DFT results

PBEsol gives orthorhombic InGa2Al2Sb5 [No. 44] an atomic volume of 30.0 Å^3/atom.
PBEsol gives Li2AlGaI8 [C2] (+1.5% uniaxial strain along [001], other dimensions held) a calculated smallest direct gap of 2.678 eV.
r2SCAN+SOC gives tetragonal NiAu2Zn3 [No. 123] a calculated band-gap energy of 0.00 eV.
r2SCAN+D3(BJ) predicts that rhombohedral Se [R-3] (at 8 GPa) has an atomic volume of 21.3 Å^3/atom. Experiment gives Se (R-3) at ambient pressure a volume of 27.51 Å³/atom (diffraction).
PBEsol predicts that tetragonal Mg5Co [No. 123] has a ΔE_f of 0.09 eV atom⁻¹.
PET-OMAD-S (machine-learned potential) predicts that orthorhombic In3GaP3As [No. 25] has a mean κ_lat (T = 300 K) of 20.07 W/(m K) and a mean κ_lat of the monoisotopic crystal at T = 300 K of 20.20 W/(m K).
PBEsol gives orthorhombic Re2CoSn3 [No. 65] (same cell size and shape as Mn2CoSn3) a softest optical mode frequency at q = 0 (negative if unstable) of -78.40 cm⁻¹.
LDA gives rhombohedral Ca4N2BrI [No. 166] a ΔE_f of -1.68 eV atom⁻¹.
GW (G₀W₀@r2SCAN) gives chalcopyrite AgInS2 [I-42d] a calculated band-gap energy of 1.38 eV. Measurements on it find a band gap of 1.9 eV (chalcopyrite).
PBEsol gives Ba3P2O2Se6 [P-3m1] (+1.5% biaxial strain in the (0001) plane) (remark: without LO-TO splitting) a maximum zone-center phonon frequency (no LO-TO splitting) of 1055 cm⁻¹.
r²SCAN predicts that Zr2CuSb3 [P-4m2] has an unscreened plasma energy averaged over polarisation directions of 3.541 eV, a free-carrier plasma energy in the ab plane of 4.161 eV, a c-axis Drude plasma frequency of 1.729 eV, a bulk resistivity × MFP, directional mean of 23.25 10⁻¹⁶ Ω m², a ρλ figure of merit for basal-plane transport of 17.50 10⁻¹⁶ Ω m² and a c-axis resistivity scaling figure of merit (ρ_0λ) of 67.91 10⁻¹⁶ Ω m².
r²SCAN gives L12 TiPt3 [No. 221] a unit-cell parameter a of 3.921 angstrom, a ρ_calc of 17.44 g cm⁻³, a mean nearest-neighbour (NN) spacing of 2.772 angstrom and a mean Ti–neighbor distance (12 nearest neighbors) of 2.772 angstrom. When TiPt3 (Pm-3m) is measured, a = 3.916 Å (L1_2).
HSE06 gives orthorhombic NiAgAl [No. 63] (remark: doubtful: it relaxed to a cell whose proportions differ from the given one's by over 8%) a softest optical mode frequency at q = 0 (negative if unstable) of 68.57 cm⁻¹.
r2SCAN+D3(BJ) gives 2H-stannic sulfide (biaxially strained by -4.5% in the (0001) plane, cell otherwise fixed) a mean nearest-neighbour (NN) spacing of 2.522 angstrom, a shortest Sn–X distance (X in the first shell) of 2.522 angstrom and a longest center-to-vertex distance in the Sn coordination polyhedron of 2.522 angstrom.
HSE06+D3(BJ) gives HfTiS4 [P-3m1] (+3.6% biaxial strain in the (0001) plane, other dimensions held) a calculated smallest direct gap of 1.192 eV.
PET-OMAD-S (machine-learned potential) gives orthorhombic SrCaMgAsSb [No. 36] a softest optical mode frequency at q = 0 (negative if unstable) of 58.22 cm⁻¹, a mean κ_lat (T = 300 K) of 2.018 W/(m K) and a mean κ_lat of the monoisotopic crystal at T = 300 K of 2.031 W/(m K).